DFT results

r2SCAN meta-GGA gives GaY2LaO6 in #9 a mean atomic volume of 14.1 Å3/atom.

r2SCAN+U gives VBaF4 in #36 a mean atomic volume of 15.5 Å3/atom.

r2SCAN meta-GGA predicts that Be4NbB in #187 has a mean atomic volume of 8.9 Å3/atom.

r2SCAN+U predicts that Ni3BiO6 in #146 has a mean atomic volume of 10.7 Å3/atom.

r2SCAN+U predicts that Fe2KRbF6 in #97 has a mean atomic volume of 14.3 Å3/atom.

r2SCAN meta-GGA gives VSiC2 in #166 a mean atomic volume of 8.7 Å3/atom.

r2SCAN meta-GGA gives MgB in P63/mmc a mean atomic volume of 12.6 Å3/atom.

r2SCAN meta-GGA gives SnPtNiYSi in #129 a mean atomic volume of 18.1 Å3/atom.

r2SCAN meta-GGA gives MnIr3 in P63/mmc a mean atomic volume of 13.9 Å3/atom.

r2SCAN meta-GGA gives Lu2Ru3Si5 in Ibam a mean atomic volume of 15.8 Å3/atom. In experiments on Lu2Ru3Si5 (P4/mnc), the volume is 15.69 Å³/atom (diffraction).

r2SCAN meta-GGA predicts that Ba2Ca3Cu4HgO10 in P4/mmm has a mean atomic volume of 14.2 Å3/atom.

r2SCAN meta-GGA gives GaBiO3 in #8 a mean atomic volume of 13.1 Å3/atom.

HSEsol predicts that ZnBaOTe in #186 has a mean atomic volume of 25.1 Å3/atom.

rev-vdW-DF2 predicts that TaPd2S4 in #123 has a mean atomic volume of 19.8 Å3/atom.

r2SCAN meta-GGA predicts that Sr2PdWO6 in P21/c has a mean atomic volume of 13.2 Å3/atom.

r2SCAN+U gives V2CrFeO8 in #51 a mean atomic volume of 11.7 Å3/atom.

DFT (PBE) gives RuHfSi in #189 a mean atomic volume of 15.8 Å3/atom.

DFT (PBE) gives MgTi2H7 in R-3m a mean atomic volume of 6.8 Å3/atom.

DFT (PBE) predicts that Cr3Fe2S6 in #157 has a mean atomic volume of 16.9 Å3/atom.

r2SCAN+U gives Mo2Al3Li5O10 in #12 a mean atomic volume of 9.0 Å3/atom.

r2SCAN meta-GGA predicts that MgMn4Al8 in I4/mmm has a mean atomic volume of 15.1 Å3/atom.

r2SCAN+rVV10 predicts that cubic antiperovskite Ca3AsN has a mean atomic volume of 21.1 Å3/atom. Measurements on Ca3AsN (Pnma) find a volume of 21.59 Å³/atom (diffraction).

r2SCAN meta-GGA gives Li7SbO6 in #146 a mean atomic volume of 9.2 Å3/atom. In experiments on Li7SbO6 (R3), the volume is 9.05 Å³/atom (diffraction).

r2SCANh gives Ag2PS3 in P-31m a mean atomic volume of 19.8 Å3/atom. In experiments on Ag2PS3 (P212121), the volume is 20.21 Å³/atom (diffraction).